Calculated properties

formula  space group  system  functional  remark  result  experiment
Sc3IrGa5(10-10) surface  P-62m  thickness t = 5.7 Å  DFT-HSE06  doubtful: it includes the strain energy of another functional's geometry  γ_surf 1.64 J/m2  -
Ca3Mg4Sc  P4/mmm  (110) surface, 10.7 Å film  r²SCAN+D3(BJ)  -  mean density of states in a window of roughly ±0.2 eV centred on EF 0.926 states/eV per atom  -
delafossite YCuO2  R-3m  Cu-site Hf, substituted fraction x = 1/7  DFT-PBEsol  -  computed highest occupied to lowest unoccupied eigenvalue gap 0.119 eV  -
TaCo(110) surface  Cmcm  thickness t = 4.2 Å  vdW-DF2  doubtful: it includes the strain energy of another functional's geometry  γ_surf 1.98 J/m2  -
SrCu2SiS4  I-42m  -  DFT-HSE06  -  computed largest gap near EF 2.620 eV; computed highest occupied to lowest unoccupied eigenvalue gap 2.620 eV  SrCu2SiS4 (trigonal): band gap = 3.04 eV
CdGa4O7  C2/c  Ga-site Hg (site 2 of 2), substituted fraction x = 1/8  DFT (LDA)  -  total magnetization of the cell 0.999 μ_B; maximum site-projected spin moment 0.329 μ_B  -
Ti5MoSi4  P4/m  -  mBEEF  -  computed band gap Eg 0.00 eV  -
BaSrCuSb  F-43m  -  DFT-HSE06  -  optical transition energy (median) 1.175 eV  -
tetragonal diplatinum silicide  -  Si-site Mg, substituted fraction x = 1/8  WC  doubtful: it includes the strain energy of another functional's geometry  substitution energy E_sub 0.87 eV  -
PdCu5Zn6(010) surface  Cmmm  thickness t = 11.4 Å  DFT-HSE06  -  computed band gap Eg 0.00 eV  -
MoPt2(100) surface  Immm  thickness t = 8.2 Å  DFT-PBEsol  -  computed band gap Eg 0.00 eV  -
LiAgSb2O4  Pm  -  vdW-DF2  -  formation enthalpy -1.32 eV atom⁻¹  -
CsPrCdTe3  Cmcm  -  MACE-MPA-0 (machine-learned potential)  -  volume 40.9 Å³/atom  volume = 38.59 Å³/atom (293 K, diffraction)
ScAgP2Se6  P-31c  -  r²SCAN+D3(BJ)  -  volume 24.2 Å³/atom  -
ScHfN2  P6_3/mmc  N-site C, substituted fraction x = 1/16  r²SCAN+D3(BJ)  -  mean density of states in a window of roughly ±0.4 eV centred on EF 0.246 states/eV per atom  -
VFe2Pt3  P4/mmm  -  PET-OMat-S (machine-learned potential)  -  lowest zone-center optical phonon frequency (negative if imaginary) 61.02 1/cm  -